Mn5Nb5Si6 (space group P31m, no. 157) / r²SCAN / theoretical E_g 0.0 eV
CuPdTi2 (space group Pmm2, no. 25), using the Ti2PdAu cell parameters / GGA-PBE / theoretical E_g 0.0 eV
ordered Mg0.75Zn0.25O (space group Cmmm, no. 65), -1.6% [010] uniaxial strain / HSE06@PBE / theoretical E_g 5.0 eV
CrHfN2 (space group P-6, no. 174) / WC / theoretical E_g 0.0 eV
rhombohedral germanium monotelluride / DFT-LDA / theoretical E_g 0.4 eV [observed: optical gap 0.5 eV]
fluorite hafnium dioxide / GGA-PBE / theoretical E_g 4.0 eV [observed: HfO2 (phase not stated): band gap 5.6 eV]
Hg6Cr (space group Fm-3m, no. 225) / GGA-PBEsol / theoretical E_g 0.0 eV
PtSn4 (space group Ccce), -2.4% biaxial strain in the (001) plane / r²SCAN / theoretical E_g 0.0 eV [observed: unstrained PtSn4 (orthorhombic PtSn4 type, Ccce): band gap 0 eV (metallic, no gap)]
GST-124, nanosheet / DFT-LDA / theoretical E_g 0.3 eV
Zr2HfLa4O12 (space group R-3, no. 148), -1% [11-20] uniaxial strain / GGA-PBE / theoretical E_g 4.1 eV
strontium titanium oxide (space group P63/mmc, no. 194) / r²SCAN / theoretical E_g 2.2 eV [observed: SrTiO3 (Pm-3m): band gap 3.2 eV (bulk)]
ordered GaAs0.25Sb0.75 (space group Amm2, no. 38), using the In4AsSb3 cell parameters / GGA-PBE / theoretical E_g 0.0 eV [observed: unstrained GaAs0.25Sb0.75 (alloy, F-43m): band gap 0.68 eV (polycrystal, 300 K, optical)]
hexagonal gallium(III) phosphide / PBE0@PBE / theoretical E_g 2.7 eV [observed: GaP (P63mc): band gap 2.19 eV (nanostructure, film, 10 K, photoluminescence excitation)]
cubic perovskite lead hafnium oxide / PW91 / theoretical E_g 2.4 eV [observed: PbHfO3 (perovskite, Pbam): band gap 3.4 eV (optical measurement)]
AgMo (space group P4/mmm, no. 123), biaxially strained by -1.2% in the (001) plane / DFT-LDA / theoretical E_g 0.0 eV
AgCu2Sn (space group R-3m), at 1.5 GPa / r²SCAN / theoretical E_g 0.0 eV